Simulation summary

According to DFT (PBEsol), Li2O [Fm-3m] (+3.6% biaxial strain in the (001) plane, other dimensions held) has a min. optical phonon freq. at Γ (imag. as negative) of 386.7 cm^-1, an average ε∞ of 2.957, an isotropically averaged refractive index n(λ → ∞) of 1.720 and a birefringence n∥ − n⊥ relative to the optic axis of 0.006. When unstrained Li2O (Fm-3m) is measured, the electronic permittivity is 2.68 (infrared reflectivity) and the refractive index is 1.644 (at 589 nm, handbook value).